Calculated properties

ZrPtS4 (P2/m), -4.5% [010] uniaxial strain, lateral dimensions fixed | GW (G₀W₀@PBE) | calculated energy gap: 1.0 eV
Sc2InN3 (I4/mmm), -2.25% [001] uniaxial strain, lateral dimensions fixed | GGA-PBE | E_strained − E_unstrained: 6.560 meV atom⁻¹ | applied uniaxial stress (σ > 0 for tension): -7.804 GPa
Cu2SSe (P3m1), (0001) plane strained biaxially by -0.75% | GGA-PBEsol | lattice parameter a: 3.778 angstrom | length of lattice vector c: 16.91 angstrom | volumetric mass density: 5.675 g/cm3 | mean distance to the closest neighbouring atom: 2.265 angstrom | shortest S–neighbor distance in the first coordination shell: 2.116 angstrom | maximum first-shell bond length around sulfur: 2.292 angstrom
LaLuO3 (P3m1), (0001) plane strained biaxially by +0.8% | HSE | calculated energy gap: 5.7 eV; vs experimental value: LaLuO3 (Pnma): optical gap = 5.6 eV (at an unstated temperature, on a single crystal)
MgFe3Se4 (P-4m2), ↑↓↑↓ spin stacking of (110) planes | rev-vdW-DF2 | magnetization M: 0.0 μB per atom
CrTe2 (Pa-3) | rev-vdW-DF2 | DOS within ~0.4 eV of E_F: 0.595 states/eV per atom | electron spin polarization in an energy window around E_F: -3.22 % | largest single-site spin moment (m_max): 2.659 Bohr magnetons | relative energy (octahedral 1T polymorph taken as zero): 52.05 meV atom⁻¹
HfMoSe5 (Pm), at 2.5 GPa | GGA-PBEsol | DOS within ~0.4 eV of E_F: 0.424 states/eV per atom
K2TeCl3I3 (R3m) | DFT-LDA | hole effective mass (harmonic mean over directions): 0.918 m_e
CdHgSnTe4 (I-4) | GGA-PBE | volume per atom: 37 A^3/atom
TiZrO4 (Cmmm) | MACE-MPA-0+D3(BJ) (machine-learned potential) | E − E(R-3m): -87.47 meV atom⁻¹
MoCrBi4 (C2), +3% uniaxial strain along [001] | GGA-PBEsol | volume per atom: 26 A^3/atom
AuAlTi2O6 (Pmm2), at 10 GPa | GGA-PBEsol (remark: doubtful) | hole effective mass (harmonic mean over directions): 2.135 m_e
LaNbO4 (Cmmm), under an applied pressure of 1.5 GPa | GGA-PBE | calculated energy gap: 1.9 eV; vs experimental value: LaNbO4 (monoclinic fergusonite, C2/c) at ambient pressure: band gap = 4.35 eV (powder, UV-vis diffuse reflectance)
Sn2SbIn (Fm-3m) | GGA-PBE | volume per atom: 28 A^3/atom
Fe2GeO (Cmmm) | MACE-MPA-0 (machine-learned potential) (remark: doubtful: it relaxed to a cell whose proportions differ from the given one's by over 8%) | min. optical phonon freq. at Γ (imag. as negative): -84.28 cm^-1
MnNiP2S6 (C2) | rev-vdW-DF2 | largest single-site spin moment (m_max): 4.062 Bohr magnetons
Co2Si (P63/mmc), at 3 GPa | WC | calculated energy gap: 0.0 eV; vs experimental value: Co2Si (Pnma) at ambient pressure: band gap = 0 eV (metallic, no gap)
MgPbO2 (P4mm) | MACE-MPA-0+D3(BJ) (machine-learned potential) | bulk elastic modulus: 46 GPa
CuAl5 (P-3m1), uniaxially strained by -3% along [0001] | DFT-LDA | DOS within ~0.4 eV of E_F: 0.353 states/eV per atom
MnS (P63/mmc) | HSE03 (remark: not the ground state) | magnetization M: 2.5 μB per atom
Si4C (C2/m), under an applied pressure of 3 GPa | Tersoff (force field) (remark: doubtful: it relaxed to a cell whose proportions differ from the given one's by over 8%) | volume per atom: 15 A^3/atom
Pt2Ni2GeSi3 (Pm) | PET-OMat-S (machine-learned potential) | G_H: 62.36 GPa | Hill Young's modulus E_H: 165.4 GPa | VRH Poisson's ratio: 0.327 | v_L (polycrystal): 4.989 km s⁻¹ | isotropic aggregate V_S: 2.532 km s⁻¹ | θ_D from elastic constants: 349.1 K
SrTiB4C4 (P4/m) | PET-OMAD-S (machine-learned potential) | min. optical phonon freq. at Γ (imag. as negative): 95.41 cm^-1
SrCuOS (Pmmm) | r²SCAN (remark: doubtful) | DOS within ~0.2 eV of E_F: 0.270 states/eV per atom